{"compound": "PbSi2Ge3", "space_group": "P3m1", "method": "PET-OMat-S (machine-learned potential)", "shear modulus (VRH average) [GPa]": 28.94, "Hill-averaged Young's modulus [GPa]": 73.36, "C11 [GPa]": 91.86, "C12 [GPa]": 28.62, "C13 [GPa]": 33.87, "C33 [GPa]": 97.44}
{"compound": "TiSiN2O", "space_group": "Cc", "method": "SevenNet-l3i5 (machine-learned potential)", "shear modulus (VRH average) [GPa]": 42.53, "Hill-averaged Young's modulus [GPa]": 113.7, "Poisson's ratio (Voigt–Reuss–Hill average)": 0.337, "isotropic aggregate V_P [km s⁻¹]": 7.912, "shear sound speed (polycrystalline) [km s⁻¹]": 3.924, "θ_D from the mean sound velocity [K]": 538.6}
{"compound": "ScIn2AlN4", "space_group": "Fmmm", "method": "PET-OMat-S (machine-learned potential)", "shear modulus (VRH average) [GPa]": 107.3, "Hill-averaged Young's modulus [GPa]": 267.6, "highest Γ-point phonon frequency of the simulation cell [1/cm]": 625.8, "energy relative to the Pmmm ordering [meV per atom]": -30.20, "Poisson's ratio (Voigt–Reuss–Hill average)": 0.246, "isotropic aggregate V_P [km s⁻¹]": 7.059}
{"compound": "GaP (gallium monophosphide)", "space_group": "P6_3/mmc", "system": "at 1.5 GPa", "method": "GFN1-xTB (tight binding)", "shear modulus (VRH average) [GPa]": 15.84, "Hill-averaged Young's modulus [GPa]": 41.99, "C11 [GPa]": 169.1, "C12 [GPa]": 96.93, "C13 [GPa]": 5.89, "C33 [GPa]": 17.36, "expt.": "GaP (F-43m) at ambient pressure: shear modulus 55.3 GPa (isotropic average of measured elastic constants), Young's modulus 142 GPa"}
{"compound": "ordered Si0.5Ge0.5", "space_group": "Pmma", "method": "DFT-PBE", "shear modulus (VRH average) [GPa]": 54.44, "Hill-averaged Young's modulus [GPa]": 131.3, "Poisson's ratio (Voigt–Reuss–Hill average)": 0.206, "empirically predicted hardness H_V [GPa]": 8.221, "isotropic aggregate V_P [km s⁻¹]": 6.234}
{"compound": "ordered Sn0.5Si0.5O2", "space_group": "P2", "method": "DFT-PBE", "shear modulus (VRH average) [GPa]": 17.76, "Hill-averaged Young's modulus [GPa]": 43.05, "Poisson's ratio (Voigt–Reuss–Hill average)": 0.212, "isotropic aggregate V_P [km s⁻¹]": 3.634, "shear sound speed (polycrystalline) [km s⁻¹]": 2.197}
{"compound": "ordered Sn0.5Ge0.5", "space_group": "P-3m1", "method": "PET-MAD-S 1.6 (machine-learned potential)", "shear modulus (VRH average) [GPa]": 21.54, "Hill-averaged Young's modulus [GPa]": 56.13, "C11 [GPa]": 72.48, "C12 [GPa]": 32.66, "C13 [GPa]": 30.15, "C33 [GPa]": 99.27}
{"compound": "Al6AsSb5", "space_group": "Cm", "method": "MACE-MPA-0 (machine-learned potential)", "shear modulus (VRH average) [GPa]": 25.75, "Hill-averaged Young's modulus [GPa]": 66.79, "Poisson's ratio (Voigt–Reuss–Hill average)": 0.297, "empirically predicted hardness H_V [GPa]": 3.888, "isotropic aggregate V_P [km s⁻¹]": 4.676, "shear sound speed (polycrystalline) [km s⁻¹]": 2.513}
{"compound": "Cd2HgZnSe4", "space_group": "Cm", "method": "DFT-PBE", "shear modulus (VRH average) [GPa]": 16.76, "Hill-averaged Young's modulus [GPa]": 44.87, "Poisson's ratio (Voigt–Reuss–Hill average)": 0.339, "isotropic aggregate V_P [km s⁻¹]": 3.408, "shear sound speed (polycrystalline) [km s⁻¹]": 1.683, "θ_D from the mean sound velocity [K]": 184.6}
{"compound": "In2GeSiO7", "space_group": "Cm", "method": "SevenNet-l3i5 (machine-learned potential)", "shear modulus (VRH average) [GPa]": 50.50, "Hill-averaged Young's modulus [GPa]": 134.4, "Poisson's ratio (Voigt–Reuss–Hill average)": 0.331, "isotropic aggregate V_P [km s⁻¹]": 6.214, "shear sound speed (polycrystalline) [km s⁻¹]": 3.124, "θ_D from the mean sound velocity [K]": 444.7}
{"compound": "ordered SnS0.5Te0.5", "space_group": "R-3m", "method": "PET-OMAD-S (machine-learned potential)", "shear modulus (VRH average) [GPa]": 24.28, "Hill-averaged Young's modulus [GPa]": 63.01, "C11 [GPa]": 81.84, "C12 [GPa]": 28.99, "C13 [GPa]": 43.74, "C33 [GPa]": 70.31}
{"compound": "ordered InP0.75As0.25", "space_group": "I-42m", "method": "PET-OMAD-S (machine-learned potential)", "shear modulus (VRH average) [GPa]": 30.14, "Hill-averaged Young's modulus [GPa]": 77.79, "C11 [GPa]": 87.42, "C12 [GPa]": 49.10, "C13 [GPa]": 49.05, "C33 [GPa]": 87.66}
{"compound": "NaHgP", "space_group": "P6_3mc", "method": "BLYP", "shear modulus (VRH average) [GPa]": 12.38, "Hill-averaged Young's modulus [GPa]": 32.11, "C11 [GPa]": 75.12, "C12 [GPa]": 34.03, "C13 [GPa]": 3.81, "C33 [GPa]": 34.22}
{"compound": "CdZn9", "space_group": "Amm2", "method": "SevenNet-0 (machine-learned potential)", "remark": "doubtful: it relaxed to a cell whose proportions differ from the given one's by over 8%", "shear modulus (VRH average) [GPa]": 7.07, "Hill-averaged Young's modulus [GPa]": 20.38, "Poisson's ratio (Voigt–Reuss–Hill average)": 0.441, "isotropic aggregate V_P [km s⁻¹]": 3.039, "shear sound speed (polycrystalline) [km s⁻¹]": 0.991, "θ_D from the mean sound velocity [K]": 132.8}
{"compound": "double perovskite Ba2YBiO6", "space_group": "Fm-3m", "method": "DFT-r2SCAN", "shear modulus (VRH average) [GPa]": 75.57, "Hill-averaged Young's modulus [GPa]": 189.5, "C11 [GPa]": 255.1, "C12 [GPa]": 64.73, "C44 [GPa]": 64.74}
{"compound": "Cd2ZnTe3", "space_group": "P3m1", "method": "DFT-PBEsol", "shear modulus (VRH average) [GPa]": 16.34, "Hill-averaged Young's modulus [GPa]": 43.57, "C11 [GPa]": 68.01, "C12 [GPa]": 31.50, "C13 [GPa]": 29.18}
{"compound": "NaCl-type stannous sulfide", "method": "PW91", "shear modulus (VRH average) [GPa]": 31.82, "Hill-averaged Young's modulus [GPa]": 80.22, "C11 [GPa]": 134.6, "C12 [GPa]": 16.44, "C44 [GPa]": 20.47, "Poisson's ratio (Voigt–Reuss–Hill average)": 0.261, "expt.": "SnS (Pnma): shear modulus 23.1 GPa (at room temperature, from the speeds of sound, on a sintered polycrystal), Young's modulus 39.6 GPa (ultrasonic pulse echo), Poisson's ratio 0.37 (ultrasonic pulse echo)"}
{"compound": "ordered AlSb0.5As0.5", "space_group": "P-4m2", "method": "SevenNet-l3i5 (machine-learned potential)", "shear modulus (VRH average) [GPa]": 22.74, "Hill-averaged Young's modulus [GPa]": 60.38, "C11 [GPa]": 88.66, "C12 [GPa]": 35.65, "C13 [GPa]": 47.67, "C33 [GPa]": 87.25}
{"compound": "PbS", "space_group": "Fm-3m", "system": "on the lattice of PbSe", "method": "DFT (LDA)", "shear modulus (VRH average) [GPa]": 30.71, "Hill-averaged Young's modulus [GPa]": 74.17, "C11 [GPa]": 103.3, "C12 [GPa]": 11.73, "C44 [GPa]": 23.38, "expt.": "unstrained PbS (Fm-3m): C11 124 GPa, C44 23 GPa (300 K); unstrained PbS (cubic, Fm-3m): C12 29.8 GPa; unstrained PbS (galena, Fm-3m): shear modulus 31.9 GPa (single crystal, 298 K), Young's modulus 71.5 GPa"}
{"compound": "ScGaAl2N4", "space_group": "Pm", "method": "MACE-MPA-0 (machine-learned potential)", "shear modulus (VRH average) [GPa]": 76.53, "Hill-averaged Young's modulus [GPa]": 197.8}
{"compound": "Zn3SeTe2", "space_group": "I-4m2", "method": "Stillinger-Weber (force field)", "shear modulus (VRH average) [GPa]": 27.22, "Hill-averaged Young's modulus [GPa]": 71.87, "C11 [GPa]": 108.9, "C12 [GPa]": 42.89, "C13 [GPa]": 51.54, "C33 [GPa]": 90.74}
{"compound": "wurtzite indium mononitride", "method": "PET-MAD-S 1.6+D3(BJ) (machine-learned potential)", "shear modulus (VRH average) [GPa]": 54.16, "Hill-averaged Young's modulus [GPa]": 144.2, "C11 [GPa]": 223.6, "C12 [GPa]": 115.7, "C13 [GPa]": 95.15, "C33 [GPa]": 226.4, "expt.": "C12 104 GPa (298 K); InN (P63mc): C11 225 GPa (film, grazing-incidence inelastic x-ray scattering), C13 108 GPa (film, grazing-incidence inelastic x-ray scattering), C33 265 GPa (film, grazing-incidence inelastic x-ray scattering)"}
{"compound": "MgHg5S3Se3", "space_group": "P3m1", "method": "PET-MAD-S 1.6 (machine-learned potential)", "shear modulus (VRH average) [GPa]": 13.99, "Hill-averaged Young's modulus [GPa]": 38.42, "C11 [GPa]": 69.84, "C12 [GPa]": 44.20, "C13 [GPa]": 36.24, "C33 [GPa]": 79.55}
{"compound": "MgO", "space_group": "Fm-3m", "method": "SevenNet-0 (machine-learned potential)", "shear modulus (VRH average) [GPa]": 87.87, "Hill-averaged Young's modulus [GPa]": 215.1, "relative energy vs. the wurtzite polymorph [meV per atom]": -79.00, "Poisson's ratio (Voigt–Reuss–Hill average)": 0.224, "isotropic aggregate V_P [km s⁻¹]": 8.431, "shear sound speed (polycrystalline) [km s⁻¹]": 5.028, "expt.": "shear modulus 130.3 GPa (cubic), Young's modulus 320 GPa (cubic), Poisson's ratio 0.183 (rock salt, 293 K, Hill average of single-crystal constants, resonance), longitudinal speed of sound 9.71 km/s (Voigt-Reuss-Hill average of measured elastic constants), transverse speed of sound 5.76 km/s (293 K)"}
{"compound": "Sn3Si7", "space_group": "Imm2", "method": "SevenNet-0 (machine-learned potential)", "shear modulus (VRH average) [GPa]": 28.07, "Hill-averaged Young's modulus [GPa]": 73.57}
{"compound": "Au5Sn", "space_group": "R32", "method": "PET-MAD-S 1.6 (machine-learned potential)", "shear modulus (VRH average) [GPa]": 17.29, "Hill-averaged Young's modulus [GPa]": 49.26, "C11 [GPa]": 128.1, "C12 [GPa]": 99.95, "C13 [GPa]": 96.62, "C33 [GPa]": 141.0, "expt.": "Young's modulus 62 GPa (resonance)"}
{"compound": "ZnIn2Se4 (zinc indium selenide)", "space_group": "Aem2", "method": "SevenNet-0+D3(BJ) (machine-learned potential)", "shear modulus (VRH average) [GPa]": 15.03, "Hill-averaged Young's modulus [GPa]": 39.42, "highest Γ-point phonon frequency of the simulation cell [1/cm]": 206.6, "energy relative to the I-4 ordering [meV per atom]": 9.041, "Poisson's ratio (Voigt–Reuss–Hill average)": 0.312, "isotropic aggregate V_P [km s⁻¹]": 3.186}
{"compound": "ordered Mg0.8Zn0.2O", "space_group": "R-3m", "method": "SevenNet-0 (machine-learned potential)", "shear modulus (VRH average) [GPa]": 80.74, "Hill-averaged Young's modulus [GPa]": 203.6, "C11 [GPa]": 264.1, "C12 [GPa]": 86.57, "C13 [GPa]": 76.02, "C33 [GPa]": 271.7}
{"compound": "Fe2BSb", "space_group": "P21", "method": "MACE-MPA-0 (machine-learned potential)", "shear modulus (VRH average) [GPa]": 33.57, "Hill-averaged Young's modulus [GPa]": 91.24, "Poisson's ratio (Voigt–Reuss–Hill average)": 0.359, "isotropic aggregate V_P [km s⁻¹]": 4.575, "shear sound speed (polycrystalline) [km s⁻¹]": 2.145, "θ_D from the mean sound velocity [K]": 299.0}
{"compound": "Cu3Au-type Pt3In", "method": "MACE-MPA-0 (machine-learned potential)", "shear modulus (VRH average) [GPa]": 59.25, "Hill-averaged Young's modulus [GPa]": 160.9, "C11 [GPa]": 243.3, "C12 [GPa]": 161.6, "C44 [GPa]": 75.99, "Poisson's ratio (Voigt–Reuss–Hill average)": 0.358}
{"compound": "SnSi5", "space_group": "P3m1", "method": "DFT (LDA)", "shear modulus (VRH average) [GPa]": 52.73, "Hill-averaged Young's modulus [GPa]": 130.6, "C11 [GPa]": 156.9, "C12 [GPa]": 50.53, "C13 [GPa]": 39.56, "C33 [GPa]": 177.2}
{"compound": "AuCuIn4", "space_group": "I422", "method": "PET-OMat-S (machine-learned potential)", "shear modulus (VRH average) [GPa]": 4.40, "Hill-averaged Young's modulus [GPa]": 12.88, "C11 [GPa]": 75.03, "C12 [GPa]": 47.80, "C13 [GPa]": 58.00, "C33 [GPa]": 79.54}